orthorhombic ditantalum pentoxide (space group Cmmm); HSE06; lattice constant a: 3.836 Å; lattice constant b: 13.02 Å; lattice constant c: 3.849 Å; density: 7.634 g/cm³; mean distance to the nearest neighbour: 1.931 Å; shortest distance from Ta to its first shell of neighbours: 1.897 Å [lab value: Ta2O5 (phase not stated): density 8.02 g/cm³]
monoclinic Te8 W5 (space group C2/m), uniaxial [001] strain of -0.75%; r2SCAN; lattice constant a: 12.49 Å; lattice constant b: 7.791 Å; lattice constant c: 8.846 Å; density: 10.32 g/cm³; mean distance to the nearest neighbour: 2.679 Å; shortest distance from W to its first shell of neighbours: 2.647 Å
rhombohedral ordered Sn0.0625Ge0.875Si0.0625 (space group R3m); r2SCAN; lattice constant a: 4.045 Å; lattice constant c: 79.24 Å; density: 5.163 g/cm³; mean distance to the nearest neighbour: 2.457 Å
rhombohedral ordered SnS0.4Se0.2Te0.4 (space group R-3m), +0.8% equibiaxial strain in (0001); r2SCAN; lattice constant a: 4.339 Å; lattice constant c: 51.93 Å; density: 5.837 g/cm³; mean distance to the nearest neighbour: 3.012 Å; shortest distance from Sn to its first shell of neighbours: 2.945 Å; longest distance from Sn to its first shell of neighbours: 3.160 Å
C5H5NO (space group P41212), at 2 GPa; HSE06+D3; lattice constant a: 5.466 Å; lattice constant c: 13.31 Å; density: 1.588 g/cm³; mean distance to the nearest neighbour: 1.115 Å; shortest distance from C to its first shell of neighbours: 1.078 Å; longest distance from C to its first shell of neighbours: 1.082 Å [lab value: C5H5NO (P41212) at ambient pressure: a = 5.661, c = 13.625 Å (295 K, diffraction)]
infinite-layer LaNiO2, uniaxial [001] strain of +0.8%; r2SCAN; lattice constant a: 3.941 Å; lattice constant c: 3.402 Å; density: 7.217 g/cm³; mean distance to the nearest neighbour: 2.129 Å; shortest distance from O to its first shell of neighbours: 1.970 Å; longest distance from O to its first shell of neighbours: 1.970 Å [lab value: unstrained LaNiO2 (infinite-layer tetragonal, P4/mmm): a = 3.958, c = 3.363 Å (300 K, powder XRD)]
tetragonal Al3 In2 N7 Sc2 (space group I4/mmm), -0.75% equibiaxial strain in (001); r2SCAN; lattice constant a: 3.111 Å; lattice constant c: 30.50 Å; density: 5.609 g/cm³; mean distance to the nearest neighbour: 2.065 Å; shortest distance from N to its first shell of neighbours: 1.914 Å; longest distance from N to its first shell of neighbours: 2.438 Å
orthorhombic Ga1 Mg2 N4 Sb1 (space group Pmn2_1); HSE06; lattice constant a: 6.545 Å; lattice constant b: 5.866 Å; lattice constant c: 5.330 Å; density: 4.806 g/cm³; mean distance to the nearest neighbour: 1.986 Å
monoclinic Br6 Cu1 Ru1 (space group C2/m); r2SCAN+rVV10; lattice constant a: 6.556 Å; lattice constant b: 10.75 Å; lattice constant c: 6.579 Å; density: 5.040 g/cm³; mean distance to the nearest neighbour: 2.424 Å; β of the conventional cell: 113.7 °
hexagonal Ge1 Mn3 (space group P6_3/mmc), at 8 GPa; PBEsol; lattice constant a: 5.026 Å; lattice constant c: 4.060 Å; density: 8.880 g/cm³; mean distance to the nearest neighbour: 2.453 Å; shortest distance from Ge to its first shell of neighbours: 2.513 Å; longest distance from Ge to its first shell of neighbours: 2.522 Å [lab value: Ge1 Mn3 (D0_19, P63/mmc) at ambient pressure: a = 5.347 Å (composition Mn3.4Ge)]
tetragonal Ni1 Zn4 Zr5 (space group P4/mmm), +1.6% equibiaxial strain in (001); r2SCAN; lattice constant a: 3.347 Å; lattice constant c: 16.17 Å; density: 7.117 g/cm³; mean distance to the nearest neighbour: 2.856 Å; shortest distance from Ni to its first shell of neighbours: 2.806 Å; longest distance from Ni to its first shell of neighbours: 2.806 Å
trigonal Ba2 Pb1 S3 (space group P-3m1), P-3m1 chemical order, 33% hetero-pairs; HSE06; lattice constant a: 4.435 Å; lattice constant c: 10.81 Å; density: 5.214 g/cm³; mean distance to the nearest neighbour: 3.112 Å
monoclinic ordered ScHf0.5Zr1.5Al3 (space group C2), Imm2 chemical order, 33% hetero-pairs; r2SCAN; lattice constant a: 9.357 Å; lattice constant b: 12.87 Å; lattice constant c: 4.289 Å; density: 5.092 g/cm³; mean distance to the nearest neighbour: 2.971 Å
tetragonal Cr1 Fe2 Ni5 (space group I4/mmm), -3% equibiaxial strain in (001); PBEsol (remark: doubtful); lattice constant a: 4.777 Å; lattice constant c: 7.298 Å; density: 9.116 g/cm³; mean distance to the nearest neighbour: 2.389 Å; shortest distance from Fe to its first shell of neighbours: 2.389 Å; longest distance from Fe to its first shell of neighbours: 2.486 Å
Zn6S2Te3Se (space group P1); HSE06; lattice constant a: 7.122 Å; lattice constant b: 7.138 Å; lattice constant c: 7.139 Å; density: 5.143 g/cm³; mean distance to the nearest neighbour: 2.443 Å; shortest distance from S to its first shell of neighbours: 2.342 Å
cubic scandium dodecaboride, at 1.5 GPa; r2SCAN; lattice constant a: 7.387 Å; density: 2.879 g/cm³; mean distance to the nearest neighbour: 1.767 Å; shortest distance from Sc to its first shell of neighbours: 2.744 Å; longest distance from Sc to its first shell of neighbours: 2.744 Å; change in volume: -0.659 % [lab value: ScB12 (UB12 type, Fm-3m) at ambient pressure: a = 7.402 Å (single crystal, single-crystal X-ray diffraction); ScB12 (cubic, Fm-3m) at ambient pressure: density 2.836 g/cm³ (X-ray density)]